[r²SCAN+D3(BJ)] TiRh₂Al₅ (Cm), +0.8% uniaxial strain along [001]: cell volume per atom = 15 Å³/atom
[PET-OMat-S (machine-learned potential)] ReNiSn (P-43m): cell volume per atom = 17 Å³/atom
[SCAN+rVV10] C₂₂H₃₂S₄ (P1̄) (remark: doubtful: it includes the strain energy of another functional's geometry): formation energy per atom = -0.1 eV atom⁻¹
[DFT (r2SCAN)] AgCu₂MnSe₄ (Aem2): crystal density = 5.630 g/cm³, mean NN distance = 2.405 angstrom, unit-cell parameter a = 8.011 angstrom, unit-cell edge length b = 7.883 angstrom, c lattice constant = 11.32 angstrom
[BEEF-vdW] Hg₃Zn₄Te₇ (R3m), -4.5% biaxial strain in the (0001) plane: strain energy per atom = 30.95 meV per atom, half-trace of the in-plane stress tensor (compression negative) = -3.422 GPa
[DFT (PBEsol)] Cu₂ZnHfSe₃Te (Cm): average distance from the Hf site to its 4 nearest neighbors = 2.641 angstrom
[DFT (r2SCAN)] antipolar orthorhombic ZrO₂: hole effective mass (harmonic mean over directions) = 2.187 mₑ
[DFT (r2SCAN)] Fe₄Ag₃Pt₂ (Imm2): formation energy per atom = 0.1 eV atom⁻¹
[DFT (r2SCAN)] Hf₄ZrSe₁₀, isolated sheet, +1.5% biaxial strain in its plane (remark: doubtful): me* = 0.42 mₑ
[DFT (PBEsol)] Ru4CoNi3 (Imm2), at 20 GPa: unit-cell parameter a = 2.563 angstrom, unit-cell edge length b = 15.88 angstrom, c lattice constant = 4.439 angstrom, crystal density = 11.75 g/cm³, mean NN distance = 2.466 angstrom, shortest Ru–X distance (X in the first shell) = 2.456 angstrom
[HSE06+D3(BJ)] Sn₂HfS₄Se₂ (C2/m), on the lattice of Sn2PtS4Se2: calculated band gap Eg = 0.7 eV
[optB88-vdW] Y3Ru2In (P4/mmm), +2% uniaxial strain along [100]: near-Fermi-level density of states (DOS, window half-width ≈ 0.2 eV) = 0.545 states/eV per atom
[MACE-MPA-0 (machine-learned potential)] C₈H₂₈F₁₀N₄O₂Ti₂ (P2₁/c) (remark: not the ground state; doubtful: it relaxed to a cell whose proportions differ from the given one's by over 8%): cell volume per atom = 11 Å³/atom [measured: volume 8.26 Å³/atom (293 K, diffraction)]
[rev-vdW-DF2] Ti₃NbSe₃Te₅ (P3m1): cell volume per atom = 25 Å³/atom
[DFT (PBEsol)] K₂AlGaS₄ (C2), on the lattice of Rb2AlGaS4: me* = 0.40 mₑ
[DFT (r2SCAN)] Sc₄Bi₃Se (Cmmm), at 3 GPa: near-Fermi-level density of states (DOS, window half-width ≈ 0.2 eV) = 0.346 states/eV per atom